DFT results

## CaSrNb2O6 (P4/mmm)
MACE-MPA-0 (machine-learned potential) results
volume: 13.4 Å³ per atom

## Cu2Cd5 (P63/mmc), +1.5% uniaxial strain along [0001]
DFT (PBE) results
volume: 19.2 Å³ per atom

## Al2 Ni1 (No. 164)
EAM (force field) results
remark: doubtful: it relaxed to a cell whose proportions differ from the given one's by over 8%
volume: 14.8 Å³ per atom

## ordered Sn$_{0.25}$Si$_{0.75}$ (No. 156), under biaxial strain of -0.8% in the (0001) plane
revPBE results
volume: 23.9 Å³ per atom

## C2 Co1 Fe1 O6 (No. 148)
PET-OMat-S (machine-learned potential) results
volume: 9.9 Å³ per atom

## B3 AgBr
DFT (PBE) results
volume: 31.4 Å³ per atom
measured: AgBr (Fm-3m): volume = 24.04 Å³/atom (diffraction)

## GeSiO4 (P21), +1.5% biaxial strain in the (001) plane
DFT (PBEsol) results
volume: 15.0 Å³ per atom

## ordered Sc$_{0.5}$Ga$_{0.5}$N (No. 115)
PET-OMat-S (machine-learned potential) results
volume: 13.2 Å³ per atom

## anti-NiAs-type NbN
PET-OMAD-S (machine-learned potential) results
volume: 10.5 Å³ per atom
measured: volume = 10.55 Å³/atom (diffraction)

## ordered GaP$_{0.25}$As$_{0.75}$ (No. 7)
DFT (PBE) results
volume: 23.3 Å³ per atom

## Ga2 In4 Lu1 Y1 (No. 25)
SevenNet-0 (machine-learned potential) results
volume: 23.2 Å³ per atom

## rutile GeO2 (P42/mnm), +0.8% biaxial strain in the (001) plane
DFT-LDA results
volume: 9.2 Å³ per atom
measured: unstrained GeO2 (P42/mnm): volume = 9.23 Å³/atom (diffraction)

## B3 Ga1 P4 (No. 8)
r2SCAN meta-GGA results
volume: 13.6 Å³ per atom

## ordered Al$_{1.5}$Ga$_{0.5}$O$_{3}$ (No. 146)
SevenNet-l3i5 (machine-learned potential) results
volume: 9.1 Å³ per atom

## HgSn3 (P63/mmc)
PET-OMAD-S (machine-learned potential) results
volume: 25.5 Å³ per atom

## Al1 In2 O6 Sc1 (No. 148)
SevenNet-l3i5 (machine-learned potential) results
volume: 11.6 Å³ per atom

## C1 Ti1 W1 (No. 33)
PET-OMat-S (machine-learned potential) results
volume: 12.6 Å³ per atom

## In8P3As2Sb3 (Pm), +3% biaxial strain in the (100) plane
SevenNet-0 (machine-learned potential) results
volume: 31.8 Å³ per atom

## Mn1 O3 Zr1 (No. 148)
DFT (PBEsol) results
volume: 12.0 Å³ per atom

## C4 Ge4 Si7 Sn1 (No. 156)
DFT (PBEsol) results
volume: 16.0 Å³ per atom

## Co1 Ni1 Si4 (No. 123), [001] axis strained uniaxially by -1.5%
GFN1-xTB (tight binding) results
volume: 14.1 Å³ per atom

## Cu1 O1 (No. 131)
DFT-LDA results
volume: 10.5 Å³ per atom
measured: Cu1 O1 (C2/c): volume = 10.13 Å³/atom (diffraction)

## Ge1 Hf1 O8 V2 (No. 115)
SevenNet-l3i5 (machine-learned potential) results
volume: 10.4 Å³ per atom

## α-GaPO$_{4}$, under biaxial strain of +1.2% in the (0001) plane
DFT (PBE) results
volume: 13.8 Å³ per atom
measured: unstrained GaPO4 (P3121): volume = 12.74 Å³/atom (293 K, diffraction)

## N4 Nb2 Ta1 V1 (No. 156)
r2SCAN meta-GGA results
volume: 10.3 Å³ per atom

## Nb2 P3 Ta1 (No. 38)
PET-OMat-S (machine-learned potential) results
volume: 16.1 Å³ per atom

## ordered Cd$_{0.5}$Zn$_{0.5}$O (No. 156)
DFT (PBE) results
volume: 14.5 Å³ per atom

## Co2 Fe3 V3 (No. 115), under biaxial strain of +1% in the (001) plane
DFT (PBEsol) results
volume: 11.5 Å³ per atom

## wurtzite GaP
GFN1-xTB (tight binding) results
volume: 22.5 Å³ per atom
measured: GaP (F-43m): volume = 20.24 Å³/atom (diffraction)

## ordered Ga$_{1.5}$Al$_{0.5}$O$_{3}$ (No. 146), [0001] axis strained uniaxially by -0.75%
GFN1-xTB (tight binding) results
volume: 10.3 Å³ per atom

## Ge1 O8 Si1 Zr2 (No. 82), [100] axis strained uniaxially by -1%
PET-OMAD-S (machine-learned potential) results
volume: 10.1 Å³ per atom

## wurtzite Si$_{0.5}$Ge$_{0.5}$ (No. 186)
DFT (PBEsol) results
volume: 21.2 Å³ per atom